{"compound": "NaNi2F6", "space_group": "Pmn21", "method": "r²SCAN+U", "atomic volume [Å3/atom]": 11.6}
{"compound": "Ag2Pb2S3", "space_group": "I213", "method": "r²SCAN+rVV10", "atomic volume [Å3/atom]": 22.5}
{"compound": "CsCaSb", "space_group": "P4/nmm", "method": "r²SCAN", "atomic volume [Å3/atom]": 43.6}
{"compound": "NiHPO4·H2O", "space_group": "Cmc21", "method": "r²SCAN+U", "atomic volume [Å3/atom]": 10.1}
{"compound": "Sc4Hf3Os5", "space_group": "P4/mmm", "method": "r²SCAN", "atomic volume [Å3/atom]": 18.1}
{"compound": "HgSO4", "space_group": "Pmn21", "measured": "volume = 12.65 Å³/atom (diffraction)", "method": "HSE", "atomic volume [Å3/atom]": 13.2}
{"compound": "VIBr2", "space_group": "Cmcm", "method": "r²SCAN+rVV10", "atomic volume [Å3/atom]": 30.7}
{"compound": "KCr3As3", "space_group": "P21/m", "method": "r²SCAN+rVV10", "atomic volume [Å3/atom]": 21.8}
{"compound": "FeVO3", "space_group": "R-3", "method": "HSE", "atomic volume [Å3/atom]": 10.1}
{"compound": "BeMnO2", "space_group": "I-42d", "method": "r²SCAN", "atomic volume [Å3/atom]": 9.3}
{"compound": "Ba2Be3O4Te", "space_group": "P63/mmc", "method": "GGA-PBE", "atomic volume [Å3/atom]": 20.3}
{"compound": "Ti2MoSi6", "space_group": "Fddd", "method": "r²SCAN", "atomic volume [Å3/atom]": 13.7}
{"compound": "BiBO3", "space_group": "C2", "measured": "BiBO3 (P21/c): volume = 13.07 Å³/atom (diffraction)", "method": "r²SCAN+rVV10", "atomic volume [Å3/atom]": 12.8}
{"compound": "AgCrSe2", "space_group": "P63mc", "measured": "AgCrSe2 (R3m): volume = 20.66 Å³/atom (4 K, diffraction)", "method": "BEEF-vdW", "atomic volume [Å3/atom]": 22.2}
{"compound": "RhPSe", "space_group": "P213", "method": "r²SCAN", "atomic volume [Å3/atom]": 16.5}
{"compound": "V3Fe3BeB2", "space_group": "P-62m", "method": "GGA-PBE", "atomic volume [Å3/atom]": 9.7}